DFT results

CdPbTe2 in #187 was studied in rev-vdW-DF2, where its a equals 4.587 angstrom, its cell parameter along the c axis equals 18.31 angstrom, its ρ equals 5.722 g/cm3, its mean distance to the closest neighbouring atom equals 2.911 angstrom, its min. Te–1NN distance equals 2.770 angstrom and its distance from tellurium to the furthest atom in its first coordination sphere equals 3.059 angstrom. MoWS4 in C2/m (+1% biaxial strain in the (100) plane) was studied in PBE+D3(BJ), where its distance from sulfur to the furthest atom in its first coordination sphere equals 2.414 angstrom and its perpendicular strain ε⊥ along the (100) normal equals -0.321 %. FeMnTi2 in #123 (+1.5% (001) biaxial strain) was studied in LDA (VWN), where its net magnetic moment μ equals 0.10 μ_B/atom. V4BaNa2O12 in #123 was studied in PBE+U, where its net magnetic moment μ equals 0.00 μ_B/atom. Within DFT-PBEsol, wurtzite BN (remark: without LO-TO splitting) is found to have an ω_max(Γ) of 1117 1/cm. In experiments on BN (hexagonal, P63/mmc), the highest zone-centre phonon is 1370 cm⁻¹ (Lorentz oscillator parameters from literature infrared data). Cu2HfSc in #123 (+1% uniaxial deformation along [100], cell otherwise fixed) was studied in DFT-PBEsol (remark: without LO-TO splitting), where its ω_max(Γ) equals 217 1/cm. A sheet of HfZrS4 was studied in hybrid DFT (HSE06), where its calculated energy gap equals 1.93 eV. Within PBE+rVV10L, TaNbSSe3 in P3m1 (+3% biaxial strain in the (0001) plane, other dimensions held) (remark: doubtful) is found to have an electronic density of states near the Fermi level (within about 0.4 eV) of 0.701 states/eV per atom. Within DFT-PBEsol, a nanosheet of SnSe2 is found to have an average in-plane Young's modulus of the sheet of 61.18 N/m. Within DFT (LDA), a nanosheet of GaIn3Se3S (remark: doubtful) is found to have a valence band maximum below the vacuum level of 6.19 eV. cubic SrSnO3 in Pm-3m was studied in DFT (LDA) (remark: doubtful), where its hole eff. mass (directional harmonic avg.) equals 0.988 m0. beta-WB (under 5 GPa) was studied in DFT (r2SCAN), where its electronic density of states near the Fermi level (within about 0.2 eV) equals 0.365 states/eV per atom, its mean carrier speed at the Fermi energy equals 7.126 10⁵ m/s and its Tm equals 2864 K. When WB (β, orthorhombic, Cmcm) at ambient pressure is measured, the melting point is 2665 °C. In2GaSb3 in Imm2 (+0.8% uniaxial strain along [010]) was studied in DFT-PBEsol, where its average volume per atom equals 32.4 Å³/atom. tetragonal ZrO2 (+1.2% (001) biaxial strain) was studied in rigid-ion Morse (force field) (remark: doubtful), where its energy difference ΔE with respect to the unstrained lattice equals 7.198 meV atom⁻¹ and its avg. in-plane stress (+ = tension) equals 8.550 GPa. Within DFT-PBE, Ga9Ni2Ca in #191 is found to have a maximum spin magnetic moment on a single atom of 0.000 Bohr magnetons. Within SevenNet-0 (machine-learned potential), NiAgIn in P3m1 is found to have a softest optical mode frequency at q = 0 (negative if unstable) of 52.84 1/cm. Within GW (G0W0@PBE), ScGa2AlS6 in R3 is found to have a calculated minimum direct band gap of 2.220 eV. KBr in #225 (in the unit cell of KI) was studied in DFT-PBEsol, where its mean distance to the closest neighbouring atom equals 3.503 angstrom and its ⟨dNN⟩ (Br site, 6-fold coordination) equals 3.503 angstrom. Al2Ga2SiO8 in #8 (+1.5% (001) biaxial strain) was studied in MACE-MPA-0+D3(BJ) (machine-learned potential), where its energy difference ΔE with respect to the unstrained lattice equals 4.957 meV atom⁻¹ and its avg. in-plane stress (+ = tension) equals 5.167 GPa. GaIn2As3 in #186 (-1% (0001) biaxial strain) was studied in PBEsol+D3(BJ), where its average volume per atom equals 25.2 Å³/atom. Within rev-vdW-DF2, HfZrSe4 in C2/m (+0.5% biaxial strain in the (100) plane) is found to have an energy difference ΔE with respect to the unstrained lattice of 0.535 meV atom⁻¹ and an avg. in-plane stress (+ = tension) of 0.666 GPa. Within DFT-PBEsol, a nanosheet of HfSSe (in-plane εxx = εyy = +1.6%) (remark: doubtful) is found to have a valence band maximum below the vacuum level of 5.94 eV. LaYO3 in P3m1 was studied in WC, where its average volume per atom equals 14.7 Å³/atom. GaB2N2Sb in #8 was studied in PET-OMAD-S (machine-learned potential), where its compression modulus equals 58 GPa.